Calculated properties

| crystal | symmetry | system | method | remark | result | experiment |
|---|---|---|---|---|---|---|
| rhombohedral MgGeN2 | R3m, No. 160 | - | MACE-MPA-0 (machine-learned potential) | - | lowest optical phonon frequency at Γ (imaginary shown as negative) 147.0 cm⁻¹ | - |
| LiNbO3-type ZnGeO3 | - | - | r²SCAN | - | formation energy per atom -1.73 eV/atom | - |
| orthorhombic bismuth niobium oxide BiNbO4 | Cmmm, No. 65 | - | HSEsol | - | calculated electronic band gap 2.34 eV | BiNbO4 (phase not stated): band gap = 2.6 eV |
| tetragonal ZrO2 | - | - | GGA-PBEsol | doubtful | cell volume per atom 11.1 A^3/atom | volume = 11.16 Å³/atom (diffraction) |
| monoclinic GeSi2N4 | Pm, No. 6 | +0.75% biaxial strain parallel to (100) | GFN1-xTB (tight binding) | - | cell volume per atom 11.9 A^3/atom | - |
| monoclinic ordered NiSi0.25Ge0.75 | Pm, No. 6 | +1% biaxial strain parallel to (100) | GGA-PBE | - | DOS near EF (about ±0.2 eV) 0.284 states/eV per atom; average in-plane stress (tensile positive) 1.831 GPa | - |
| CuAu-ordered Ga0.5Al0.5N | - | -3% uniaxial strain parallel to [001] | WC | - | calculated lowest direct bandgap 2.883 eV | - |
| WMo2N3 | C2/m | +3.6% shear strain between [100] and [010] | GGA-PBEsol | - | DOS near EF (about ±0.4 eV) 0.455 states/eV per atom; strain energy Es 10.97 meV/atom; shear stress σs 9.948 GPa | - |
| Nb | - | +1.5% biaxial strain parallel to (001), zero out-of-plane strain | GGA-PBEsol | - | DOS near EF (about ±0.2 eV) 1.524 states/eV per atom; average band velocity magnitude at EF 5.547 10⁵ m/s; strain energy Es 9.813 meV/atom; average in-plane stress (tensile positive) 5.604 GPa | - |
| InGa2AlP4 | Pm | +2% uniaxial strain along [001] | GGA-PBE | - | longest Ga bond length in the first coordination shell 2.447 angstrom; strain averaged over the two transverse directions -0.449 % | - |
| SrTaSbO6 | F-43m | - | GGA-PBEsol | - | formation energy per atom -2.42 eV/atom | - |
| antifluorite K2O | Fm-3m | - | HSE | - | calculated lowest direct bandgap 3.719 eV | - |
| MoGeSi | Pnma | +2.4% biaxial strain in the (001) plane | GGA-PBE | - | DOS near EF (about ±0.4 eV) 0.119 states/eV per atom | - |
| VBr2 | P-3m1 | - | r²SCAN | not the ground state | average electron effective mass 1.17 m₀ | - |
| hexagonal MoSSe | P6_3mc, No. 186 | - | GFN1-xTB (tight binding) | doubtful: it relaxed to a cell whose proportions differ from the given one's by over 8% | bulk modulus B 49 GPa | - |
| orthorhombic SrCaTiMnO6 | Pmmm, No. 47 | -0.75% biaxial strain parallel to (001) | GGA-PBEsol | - | maximum atom-resolved spin moment 2.285 μB; strain energy Es 1.563 meV/atom; average in-plane stress (tensile positive) -2.945 GPa | - |
| L21-Ni2TiAl | - | - | MS2 | - | DOS near EF (about ±0.2 eV) 0.803 states/eV per atom; average band velocity magnitude at EF 3.160 10⁵ m/s | - |
| Ba2RuSnO6 | P4/mmm | - | MACE-MPA-0 (machine-learned potential) | - | bulk modulus B 137 GPa | - |
| rhombohedral gallium arsenide GaAs | R-3m, No. 166 | - | CHGNet 0.3.0 (machine-learned potential) | - | cell volume per atom 24.7 A^3/atom | GaAs (F-43m): volume = 22.59 Å³/atom (diffraction) |
| hexagonal intermetallic Co3NiCu3Zn | P-6m2, No. 187 | at a pressure of 2 GPa | GGA-PBEsol | - | (V − V0)/V0 -1.007 % | - |
| PdTe2 | Pa-3 | - | rVV10 | - | lowest optical phonon frequency at Γ (imaginary shown as negative) 56.20 cm⁻¹ | - |
| monoclinic ordered Mg0.5Cd0.25Zn0.25O | Pm, No. 6 | +0.8% biaxial strain parallel to (001) | GGA-PBEsol | - | strain energy Es 0.683 meV/atom; average in-plane stress (tensile positive) 1.203 GPa | - |
| cubic intermetallic FeNi | Pm-3m, No. 221 | - | PET-OMat-S (machine-learned potential) | - | cell volume per atom 11.4 A^3/atom | FeNi (P4/mmm): volume = 11.49 Å³/atom (diffraction) |
| cubic K2TeCl6 | Fm-3m | at 2 GPa | GGA-PBEsol | - | harmonic average of the effective mass of holes over crystal directions 1.488 m₀ | - |
| tetragonal sodium gold rhenium oxide NaAuRe2O8 | I-4, No. 82 | at a pressure of 6 GPa | BLYP | - | calculated lowest direct bandgap 1.079 eV | - |
| β-SbO2 | C2/c, No. 15 | +3% strain along [100], no Poisson relaxation | AM05 | - | calculated electronic band gap 2.12 eV | unstrained SbO2 (Pna21): band gap = 3.26 eV (powder, UV-vis absorption at room temperature) |
| PbSnSTe | Pmm2 | -0.5% biaxial strain in the (001) plane | SevenNet-l3i5 (machine-learned potential) | - | strain energy Es 0.276 meV/atom; average in-plane stress (tensile positive) -0.281 GPa | - |
| monoclinic TaNb5As3P3 | Cm, No. 8 | applied [010]–[001] shear of +2.4% | r²SCAN | - | average nearest-neighbor distance ⟨dNN⟩ 2.543 angstrom; d_min(Nb–first shell) 2.518 angstrom; longest Nb bond length in the first coordination shell 2.664 angstrom | - |
| tetragonal BaTiO3 | - | -2% uniaxial strain parallel to [001] | vdW-DF-C09 | - | strain energy Es 2.371 meV/atom; stress along the uniaxial loading direction (positive for tension) -3.336 GPa | - |
| tetragonal In2NP | P-4m2, No. 115 | same cell size and shape as In2NAs | PBE+D3(BJ) | without LO-TO splitting | highest-frequency Γ mode without LO–TO splitting 405 cm⁻¹ | - |
| cubic sodium strontium indium phosphide NaSrIn3P4 | P-43m, No. 215 | - | GGA-PBE | without LO-TO splitting | highest-frequency Γ mode without LO–TO splitting 346 cm⁻¹ | - |
| orthorhombic MnB12CAs | Ima2, No. 46 | - | GGA-PBE | - | lattice parameter a 5.841 angstrom; lattice parameter b 8.274 angstrom; cell parameter along the c axis 10.34 angstrom | - |